DFT results

Compound; Symmetry; Case; Method; Remark; Result; experiment
YScAl2N4; #160; (10-10)-plane biaxial strain: -1.6%; HSE06; -; computed band gap 1.23 eV; -
TaAgAl2; P4/mmm; -; HISS+SOC; -; "density of states within about 0.2 eV of the Fermi level 0.171 states/eV per atom; mean Fermi velocity 6.728 10⁵ m/s"; -
SrBe2N2; #140; -; PET-OMAD-S (machine-learned potential); -; volume 11.6 Å³/atom; volume = 11.93 Å³/atom (diffraction)
Lu2ScZrP4; #10; -; PET-OMAD-S (machine-learned potential); -; formation energy -1.46 eV/atom; -
NaLi3Br4; #221; -; GGA-PBEsol; -; electron effective mass 0.33 m_e; -
AlBN2; Pmn21; -; HSE06; -; computed band gap 5.72 eV; -
NbNi2; #191; -; LAK; -; "density of states within about 0.2 eV of the Fermi level 1.332 states/eV per atom; mean Fermi velocity 3.302 10⁵ m/s"; -
RbAg2AuS2; C2/m; +0.8% biaxial strain in the (010) plane; DD-RSH-CAM+SOC; -; computed band gap 3.27 eV; -
YScInN3; I4mm; +0.8% biaxial strain in the (001) plane; LDA; -; "energy relative to the unstrained cell 1.634 meV/atom; mean in-plane stress, positive in tension 2.561 GPa"; -
YRh2Al2; #69; -; HSE06; -; "density of states within about 0.4 eV of the Fermi level 0.397 states/eV per atom; highest zone-centre vibration of the computed cell 383.4 cm⁻¹"; -
Ga6P2AsSb3; #156; uniaxial strain ∥ [0001]: +2.4%; r²SCAN; -; lowest optical phonon at the zone centre (negative if imaginary) 34.90 cm⁻¹; -
Ag2CdGeS2Se2; #42; constrained to the Ag2CdSnS2Se2 lattice; SevenNet-l3i5 (machine-learned potential); -; lowest optical phonon at the zone centre (negative if imaginary) 34.60 cm⁻¹; -
orthorhombic germanium monosulfide; #62; sheared by +3% between the [010] and [100] axes; BEEF-vdW; without LO-TO splitting; highest zone-center phonon 326 cm-1; -
AgCuAl4; #123; -; r²SCAN; -; "density 4.527 g/cm³; mean distance to the nearest neighbour 2.504 Å; lattice constant a 4.082 Å; lattice constant c 6.151 Å; mean distance from the Al site to its 9 nearest neighbours 2.731 Å"; -
LaNiZn4; #187; -; HSE12s; -; density of states within about 0.2 eV of the Fermi level 0.467 states/eV per atom; -
MgHg3S2Te2; #160; -; MACE-MPA-0 (machine-learned potential); without LO-TO splitting; highest zone-center phonon 258 cm-1; -
hexagonal indium nitride; -; uniaxial strain ∥ [1-100]: -1.5%; HSE06; -; computed band gap 0.66 eV; unstrained InN (P63mc): band gap = 0.7 eV (photoluminescence)
Ba3Mg2Zn; P4/mmm; -; GGA-PBEsol; -; volume 36.5 Å³/atom; -
RbAuS; #63; -; r²SCAN; -; volume 30.3 Å³/atom; volume = 29.63 Å³/atom (diffraction)
Zr2InN; #160; -; vdW-DF2; -; formation energy -1.04 eV/atom; -
Sc3OsRuAu; #139; -; r²SCAN; -; volume 17.3 Å³/atom; -
Al3B2P3As2; R3m; +0.75% biaxial strain in the (0001) plane; HSEsol; -; "computed smallest direct gap 1.323 eV; energy relative to the unstrained cell 1.298 meV/atom; mean in-plane stress, positive in tension 1.572 GPa"; -
In5Sn; #65; -; GGA-PBEsol; -; formation energy 0.00 eV/atom; -
Hf3ScN; Cmcm; -; PET-OMAD-S (machine-learned potential); -; elastic Debye temperature 292.4 K; -